Calculations on HgP [Pa3̄] with DFT-r2SCAN yield a volume of 22.6 Å^3/atom. Calculations on TaV₂C [Cmcm] with DFT-r2SCAN yield a volume of 11.8 Å^3/atom. With r2SCAN+rVV10, we obtain for ordered Mg₀.₈Hg₀.₂S [R3m] a volume of 23.1 Å^3/atom. Calculations on LaCu₂Sb₂ [Cmcm] with DFT-r2SCAN yield a volume of 22.4 Å^3/atom. Calculations on Sr2CuGa7 [P-4m2] with DFT-r2SCAN yield a volume of 20.2 Å^3/atom. With DFT-r2SCAN, we obtain for Sc₂SnTe₄ [C2/m] a volume of 32.5 Å^3/atom. With r2SCAN+rVV10, we obtain for cubic Sc₂O₃ [Ia3̄] a volume of 11.8 Å^3/atom. When it is measured, the volume is 11.96 Å³/atom (diffraction). With DFT-r2SCAN, we obtain for SrZn₅ [P6/mmm] a volume of 18.2 Å^3/atom. Experiment gives SrZn5 (Pnma) a volume of 19.59 Å³/atom (diffraction). With r2SCAN+rVV10, we obtain for Sr₂Pd₃Bi₅ [Ibam] a volume of 27.0 Å^3/atom. With HSE06+D3, we obtain for In₂TiF₆ [P3̄m1] a volume of 19.2 Å^3/atom. With r2SCAN+rVV10, we obtain for Ag₂CuSbSe₄ [I4̄] a volume of 25.4 Å^3/atom. Calculations on VIrBe₄ [F4̄3m] with DFT-r2SCAN yield a volume of 9.6 Å^3/atom. Calculations on Ta₂Mo₂O₁₁ [R3̄m] with r2SCAN+rVV10 yield a volume of 15.2 Å^3/atom. Calculations on Y₅N₄ [P3̄m1] with DFT (LDA) yield a volume of 16.0 Å^3/atom. With DFT-r2SCAN, we obtain for Ba₅In₂Sb₆ [Pbam] a volume of 38.8 Å^3/atom. Calculations on CrNi₆Ga [P4/mmm] with DFT-r2SCAN yield a volume of 11.0 Å^3/atom. With HSE06+D3, we obtain for ZrGeTe4 [Cmc21] a volume of 27.3 Å^3/atom. Experimentally, ZrGeTe4 (Cmc21) has a volume of 29.04 Å³/atom (150 K, diffraction). Calculations on luzonite-type Ga₀.₇₅Al₀.₂₅As with DFT-r2SCAN yield a volume of 22.8 Å^3/atom. Calculations on Y4Ti3SnO14 [R-3m] with DFT-HSE06 yield a volume of 11.9 Å^3/atom. With r2SCAN+rVV10, we obtain for RbMgAlF₆ [Imma] a volume of 13.6 Å^3/atom. Calculations on ordered Ba₀.₂₅Sr₀.₇₅ZrO₃ [I4mm] with r2SCANh yield a volume of 14.2 Å^3/atom. Calculations on ZnTiNb₂O₈ [C2/c] with DFT-r2SCAN yield a volume of 11.0 Å^3/atom. Calculations on Er₂Fe₃Al [R3̄m] with DFT-r2SCAN yield a volume of 16.9 Å^3/atom. With r2SCAN+rVV10, we obtain for MgZr₅N₆ [C2/m] a volume of 11.7 Å^3/atom. With DFT-r2SCAN, we obtain for La₄Cu₃Bi₈ [P4̄2m] a volume of 28.4 Å^3/atom. With DFT-r2SCAN, we obtain for Cu2CdSnSeS3 [Cm] a volume of 22.0 Å^3/atom. Calculations on Rh [Fm3̄m] with r2SCAN+rVV10 yield a volume of 13.6 Å^3/atom. Experimentally, it has a volume of 13.75 Å³/atom (diffraction). Calculations on Tb₃In₅S₁₂ [P2₁/m] with DFT-HSE06 yield a volume of 22.6 Å^3/atom. As measured, it has a volume of 22.64 Å³/atom (diffraction). Calculations on ZnInGaO₄ [R3m] with DFT-r2SCAN yield a volume of 11.7 Å^3/atom. With r2SCAN+U, we obtain for AcFeO3 [Pm-3m] a volume of 12.6 Å^3/atom. With DFT-r2SCAN, we obtain for AgCuCdSnS4 [I-4] a volume of 22.8 Å^3/atom. Calculations on Ti₃AlN [Pm3̄m] with DFT-PBEsol yield a volume of 13.6 Å^3/atom.